Computed values

CaRu2O6 in P-31m
functional: PBEsol
lattice constant a: 5.197 Å
lattice constant c: 4.761 Å
density: 5.043 g/cm³
mean distance to the nearest neighbour: 1.975 Å
mean distance from O to its 2 nearest neighbours: 1.924 Å

rhombohedral TaW4 in R-3m
functional: r2SCAN
lattice constant a: 4.512 Å
lattice constant c: 13.82 Å
density: 18.73 g/cm³
mean distance to the nearest neighbour: 2.746 Å
shortest distance from Ta to its first shell of neighbours: 2.769 Å
longest distance from Ta to its first shell of neighbours: 2.791 Å

monoclinic YCuSe2 in C2/m
functional: r2SCAN
lattice constant a: 14.56 Å
lattice constant b: 4.070 Å
lattice constant c: 7.087 Å
density: 5.561 g/cm³
mean distance to the nearest neighbour: 2.552 Å
β of the conventional cell: 118.0 °
experiment: YCuSe2 (trigonal, P-3): density 5.57 g/cm³ (X-ray)

orthorhombic PtPd2 in Cmcm, [001] axis strained uniaxially by -4.5%
functional: r2SCAN
lattice constant a: 4.020 Å
lattice constant b: 12.05 Å
lattice constant c: 3.712 Å
density: 15.07 g/cm³
mean distance to the nearest neighbour: 2.722 Å
shortest distance from Pt to its first shell of neighbours: 2.708 Å

tetragonal TaNi6Sn in P4/mmm, biaxially strained by -1% in the (110) plane
functional: r2SCAN
lattice constant a: 3.662 Å
lattice constant c: 7.240 Å
density: 11.15 g/cm³
mean distance to the nearest neighbour: 2.540 Å
shortest distance from Sn to its first shell of neighbours: 2.566 Å
longest distance from Sn to its first shell of neighbours: 2.618 Å

CuAgCoBr4 in I-4
functional: HSE06
lattice constant a: 6.104 Å
lattice constant c: 11.07 Å
density: 4.428 g/cm³
mean distance to the nearest neighbour: 2.479 Å
shortest distance from Ag to its first shell of neighbours: 2.724 Å
longest distance from Ag to its first shell of neighbours: 2.724 Å

tetragonal PbSbO2I in I4mm
functional: HSE06
lattice constant a: 3.920 Å
lattice constant c: 13.99 Å
density: 7.536 g/cm³
mean distance to the nearest neighbour: 2.487 Å

rhombohedral In2Ga2PAs3 in R3m, pressure: 1 GPa
functional: r2SCAN
lattice constant a: 4.102 Å
lattice constant c: 40.48 Å
density: 5.278 g/cm³
mean distance to the nearest neighbour: 2.475 Å
shortest distance from In to its first shell of neighbours: 2.546 Å
longest distance from In to its first shell of neighbours: 2.626 Å

rhombohedral ZnIn2TiO6 in R3, [0001] axis strained uniaxially by -4.5%
functional: r2SCAN
lattice constant a: 5.361 Å
lattice constant c: 13.56 Å
density: 6.478 g/cm³
mean distance to the nearest neighbour: 1.974 Å
shortest distance from Zn to its first shell of neighbours: 1.989 Å
longest distance from Zn to its first shell of neighbours: 1.989 Å

cubic Y3LuO in Pm-3m
functional: r2SCAN
lattice constant a: 4.922 Å
density: 6.374 g/cm³
mean distance to the nearest neighbour: 2.665 Å
mean distance from Lu to its 12 nearest neighbours: 3.480 Å

beta-V2O5 in P21/m, +2.4% biaxial strain in the (001) plane
functional: r2SCAN+D3(BJ)
lattice constant a: 6.418 Å
lattice constant b: 3.620 Å
lattice constant c: 6.908 Å
density: 3.765 g/cm³
mean distance to the nearest neighbour: 1.700 Å
longest distance from O to its first shell of neighbours: 1.902 Å
experiment: V2O5 (P21/m): a = 7.102, b = 3.567, c = 6.274 Å (powder X-ray diffraction, on the paper's own axes); unstrained V2O5 (Pmmn): density 3.357 g/cm³

trigonal Ga3NPSb in P3m1, pressure: 8 GPa
functional: r2SCAN
lattice constant a: 3.663 Å
lattice constant c: 9.371 Å
density: 5.731 g/cm³
mean distance to the nearest neighbour: 2.167 Å
shortest distance from Ga to its first shell of neighbours: 1.926 Å
longest distance from Ga to its first shell of neighbours: 2.485 Å

zircon-type LuVO4
functional: HSE06
lattice constant a: 7.036 Å
lattice constant c: 6.210 Å
density: 6.264 g/cm³
mean distance to the nearest neighbour: 1.789 Å
shortest distance from Lu to its first shell of neighbours: 2.264 Å
longest distance from Lu to its first shell of neighbours: 2.407 Å
experiment: a = 7.023, c = 6.231 Å (powder XRD at ambient conditions), density 6.23 g/cm³ (zircon type)

monoclinic Cu2CdSiSTe2Se in Cm
functional: HSE06
lattice constant a: 8.275 Å
lattice constant b: 8.424 Å
lattice constant c: 6.957 Å
density: 5.365 g/cm³
mean distance to the nearest neighbour: 2.373 Å
β of the conventional cell: 126.0 °

tetragonal Ba2Sb in I4/mmm, [110] axis strained uniaxially by -1.5%
functional: r2SCAN
lattice constant a: 5.210 Å
lattice constant c: 19.08 Å
density: 5.084 g/cm³
mean distance to the nearest neighbour: 3.581 Å
shortest distance from Ba to its first shell of neighbours: 3.548 Å
longest distance from Ba to its first shell of neighbours: 3.819 Å
experiment: unstrained Ba2Sb (La2Sb type, I4/mmm): a = 5.22, c = 18.46 Å (X-ray diffraction), density 5.23 g/cm³ (X-ray diffraction)

rhombohedral Cd2Zn5S7 in R3m
functional: r2SCAN
lattice constant a: 3.891 Å
lattice constant c: 67.69 Å
density: 4.356 g/cm³
mean distance to the nearest neighbour: 2.357 Å